Formula; Space group; Case; Method; Remark; Result; experiment
NbAs; I41md; +2.4% uniaxial strain along [001]; PBEsol; doubtful: the k-mesh, or the interpolation on it, may be too coarse; lowest optical phonon at the zone centre (negative if imaginary) 145.7 cm⁻¹; -
LaCuAsCl; R3m; -; PET-MAD-S 1.6 (machine-learned potential); -; formation energy -1.0 eV/atom; -
HfZrTiN3; P-3m1; P-3m1 order with 0% unlike pairs; r²SCAN; -; density of states within about 0.4 eV of the Fermi level 0.325 states/eV per atom; -
CsPbClI2; P4/mmm; -; PBE; -; calculated band gap 1.6 eV; -
Ga2TeSe; P3m1; (0001) in-plane biaxial strain of +1.2%; HSE06@PBE; doubtful: the step to a band edge, which was taken from another method's bands, may not hold here; calculated band gap 0.0 eV; GaTe0.5Se0.5 (alloy, monoclinic, C2/m): band gap 1.8 eV (nanostructure, photoluminescence)
ZrSiGe2; P3m1; -; PET-MAD-S 1.6 (machine-learned potential); -; lowest optical phonon at the zone centre (negative if imaginary) -33.87 cm⁻¹; -
YFe2B; P6222; -; PBE; -; largest spin moment on one atom 1.790 μB; -
CdZnP2S6; C2; (001) in-plane biaxial strain of -2%; PBE+D3(BJ); -; mean electron effective mass 0.30 m_e; -
cadmium(II) telluride; P6422; +1% axial strain in the [0001] direction; PBE; -; volume 33 Å³/atom; unstrained CdTe (F-43m): volume 34.01 Å³/atom (diffraction)
Fe2CoNi; Pmmm; +3% (100) biaxial strain, out-of-plane dimension fixed; PBEsol; -; net magnetic moment 1.8 μB/atom; -
TiTaO4; I-4m2; -; LDA; -; net magnetic moment 0.1 μB/atom; -
sodium metagallate; P4/mmm; -; PBE+rVV10L; -; volume 10 Å³/atom; NaGaO2 (Pna21): volume 13.12 Å³/atom (diffraction)
MoO3; -; sheet, +0.75% biaxial strain in its plane; GLLB-SC; -; calculated smallest direct gap 4.228 eV; -
rutile SnO2; P42/mnm; +2.4% biaxial strain in the (110) plane, other dimensions held; rigid-ion Morse (force field); -; lowest optical phonon at the zone centre (negative if imaginary) 163.6 cm⁻¹; -
YPtZn; I4mm; applied [001]–[100] shear of +2.25%; PBE; -; "density of states within about 0.2 eV of the Fermi level 0.446 states/eV per atom; mean Fermi velocity 5.224 10⁵ m/s; energy relative to the unstrained cell 0.565 meV/atom; shear stress 0.447 GPa"; -
Cd2SSe; R-3m; -; PBEsol; -; bulk modulus 77 GPa; -
trirutile-type nickel tantalate; -; -; r²SCAN; -; net magnetic moment 0.2 μB/atom; -
CdZn2SSe2; Cm; +1% axial strain in the [100] direction; Stillinger-Weber (force field); -; volume 23 Å³/atom; -
Sr2TiSnO6; Fm-3m; -; PBEsol; without LO-TO splitting; highest zone-center phonon frequency 819 cm-1; -
YTiO3; Pm-3m; -; PBEsol; -; bulk modulus 205 GPa; YTiO3 (orthorhombic perovskite (GdFeO3 type), Pnma): bulk modulus 163 GPa (295 K, synchrotron powder XRD in diamond-anvil cell)
BaCuCrF7; C2; -; PBE+U; -; largest spin moment on one atom 2.900 μB; -
Ca2O; R-3m; on the lattice of Ca2N; PBE+D3(BJ); without LO-TO splitting; highest zone-center phonon frequency 250 cm-1; -
SrBaF4; P4/mmm; -; PET-MAD-S 1.6 (machine-learned potential); -; bulk modulus 66 GPa; -
Ti2MoN3; P-3m1; at 20 GPa; PBE; -; density of states within about 0.2 eV of the Fermi level 0.467 states/eV per atom; -
In4Te5O; Cm; -; PBEsol; -; calculated band gap 0.5 eV; -
Na2PtZn; P4/mmm; -; PBEsol; -; "density 6.663 g/cm³; mean distance to the nearest neighbour 2.504 Å; lattice constant a 3.851 Å; lattice constant c 5.148 Å; mean distance from the Na site to its 10 nearest neighbours 2.925 Å"; -
orthorhombic perovskite barium metatitanate; -; -; GW (G₀W₀@PBE); -; calculated smallest direct gap 4.356 eV; BaTiO3 (tetragonal, P4mm): smallest direct gap 3.13 eV (single crystal, 298 K, from k^2 extrapolation, optical absorption edge)
B2 ruthenium monoaluminide; -; -; PBEsol; -; volume 13 Å³/atom; volume 13.39 Å³/atom (diffraction)
CdZnTe2; P3m1; (0001) in-plane biaxial strain of -1%; PBE; -; mean electron effective mass 0.07 m_e; -
ZnMn5Ir2; Amm2; -; PBE; doubtful; formation energy -0.1 eV/atom; -
W5Mo3; P2; at 8 GPa; r²SCAN; -; "lattice constant a 2.716 Å; lattice constant b 8.894 Å; lattice constant c 5.205 Å; density 16.18 g/cm³; mean distance to the nearest neighbour 2.715 Å; shortest distance from Mo to its first shell of neighbours 2.714 Å"; -
platinum(IV) selenide; -; 2D form, at the lattice parameters of HfSe2; r²SCAN; -; hole mass (harmonic mean over directions) 0.802 m_e; -